First-principles data

* KIF4 in I4/mcm: PBEsol ΔHf -2.0 eV per atom
* Cr2FeSe4 in Fd-3m: r2SCAN ΔHf -0.7 eV per atom
* FeMnF4 in Cmmm: RPBE (remark: doubtful: it includes the strain energy of another functional's geometry) ΔHf -2.1 eV per atom
* ZnMgO2 in P3m1, P3m1-ordered, unlike-pair fraction 33%: SCAN (remark: doubtful: it includes the strain energy of another functional's geometry) ΔHf -2.3 eV per atom
* HfPd3 in R-3m: r2SCAN+rVV10 ΔHf -0.9 eV per atom; vs lab value: HfPd3 (P63/mmc): formation enthalpy -354 kJ/mol (powder, direct synthesis calorimetry)
* Cu2BaPAs in I4mm: PBEsol ΔHf -0.5 eV per atom
* CdGeAs4O2 in P-6m2: PBEsol ΔHf 0.0 eV per atom
* TaAlO4 in P2/c: revTPSS (remark: doubtful: it includes the strain energy of another functional's geometry) ΔHf -2.9 eV per atom